Simulation summary

trigonal Cr2N (dichromium nitride) [P-31m, #162], (11-22) face by r2SCAN meta-GGA => surface energy 1.9 J/m²
monoclinic Be1 Br6 Sr2 [C2, #5] by an estimate of Eu²⁺'s light (r²SCAN+U ΔSCF and a learned potential's force constants) => estimated Stokes shift of Eu²⁺ 0.12 eV, estimated width of Eu²⁺'s emission band at 300 K 134 meV
orthorhombic K1 Li1 O1 [Cmce, #64] by optB86b-vdW => formation energy -1.6 eV per atom
YGeCl5 [C2/m], (10-1) surface by r²SCAN+D4 => surface energy 0.1 J/m²
cubic N7 Y8 [Fm-3m, #225], compare: mixture by RPBE => volume in RPBE 16.19 Å³ per atom, formation energy in RPBE -1.421 eV per atom
hexagonal Cu2 La1 [P6/mmm, #191], (10-11) face by r2SCAN meta-GGA => work function 3.1 eV
CuCdI3 [R-3m] by optB86b-vdW => density 5.78 g/cm³
triclinic Be1 K2 O4 Zn2 [P-1, #2] by r2SCAN meta-GGA => net magnetic moment 0.0 μB per atom
tetragonal Be1 Ga2 La1 Ru2 [P4/mmm, #123] by r2SCAN meta-GGA => net magnetic moment 0.0 μB per atom
OsZn2H6 [P21/c] by r2SCAN meta-GGA => net magnetic moment 0.0 μB per atom
rhombohedral Rb2 Sb4 Sn1 Ta3 [R-3m, #166], (0001) face by r²SCAN+rVV10 => surface energy 0.2 J/m²
monoclinic Ge2 S1 Se1 [P2_1/m, #11] by HSE06 hybrid DFT => calculated band gap 1.5 eV [observed: Ge2 S1 Se1 (alloy, Pnma): band gap 1.38 eV (polarised absorption and photoreflectance)]
orthorhombic Na2 P2 Pd1 [Cmcm, #63] by HSE06 hybrid DFT => calculated band gap 0.8 eV
rhombohedral Bi1 Cd2 In1 O6 [R3, #146] by HSE06 hybrid DFT => calculated least direct gap 1.63 eV
GaAs, doped with 10^16.4 cm⁻³ C, grown at 600 °C with anion share 0.38 and 10^−1 bar of hydrogen, annealed at 400 °C by HSE (33% exact exchange) defect energies with PBEsol corrections in mass action => log10 of the holes per cm³ 16.39, log10 of the compensating charge per cm³ 14.14
Ni2P [Pnma] by DFT (PBEsol) => net magnetic moment 0.0 μB per atom